{"compound": "La₂SiP", "space_group": "#63", "method": "DFT (LDA)", "net magnetization [μ_B/atom]": 0.0}
{"compound": "WNi₈", "space_group": "#139", "method": "r2SCAN+rVV10, from the Fermi surface", "average plasma frequency ωp [eV]": 4.02}
{"compound": "CaNb2Ru3", "space_group": "P4/mmm", "method": "DFT-r2SCAN", "V/N [Å^3/atom]": 17}
{"compound": "RbCd₄Bi₃", "space_group": "#123", "method": "DFT-r2SCAN", "bulk modulus K [GPa]": 23}
{"compound": "Fe₄AlSi₃", "space_group": "#123", "method": "r2SCAN, for the best-conducting or the mean polarisation", "lowest plasmon excitation energy (polarization-averaged or polarized along the best-conducting direction) [eV]": 1.05}
{"compound": "Ba₁₂Ir₂Au₅", "space_group": "#6", "system": "gap: HSE06, wavelength: 365, period: 100, width: 30, height: 150", "method": "r2SCAN, with independent particles", "real part of the film's complex refractive index at 365 nm": 1.50, "imaginary part of the film's refractive index at 365 nm": 1.63}
{"compound": "Bi₃O₂S₃", "space_group": "#12", "method": "DFT-HSE06", "calculated Eg [eV]": 0.9}
{"compound": "TlYP₂Se₆", "space_group": "#4", "method": "r2SCAN+rVV10", "formation enthalpy [eV atom⁻¹]": -0.8}
{"compound": "CsLi2BS3", "space_group": "Pnma", "method": "r2SCAN+rVV10", "net magnetization [μ_B/atom]": 0.0}
{"compound": "NaPaO₃ (110)", "space_group": "#221", "method": "DFT-r2SCAN", "surface energy σ [J m-2]": 0.9}
{"compound": "CaO", "experimental value": "highest zone-centre phonon 295 cm⁻¹ (infrared dielectric response)", "method": "DFT-r2SCAN", "remark": "without LO-TO splitting", "highest phonon wavenumber at q = 0 (without LO–TO splitting) [cm-1]": 284}
{"compound": "Hf3Zn5", "space_group": "Cmcm", "method": "r2SCAN+rVV10", "calculated Eg [eV]": 0.0}
{"compound": "Ti₄TaC₄", "space_group": "#87", "method": "DFT-r2SCAN", "net magnetization [μ_B/atom]": 0.0}
{"compound": "ZnAlAsSe", "space_group": "#160", "method": "HSE06+D3", "calculated Eg [eV]": 2.6}
{"compound": "LiBiO₃", "space_group": "#56", "method": "r2SCANh", "ε(0)": 15}
{"compound": "Li₂SiO₃", "space_group": "#36", "experimental value": "static permittivity 6.7 (1 kHz to 10 MHz)", "method": "DFT-HSE06", "ε(0)": 6}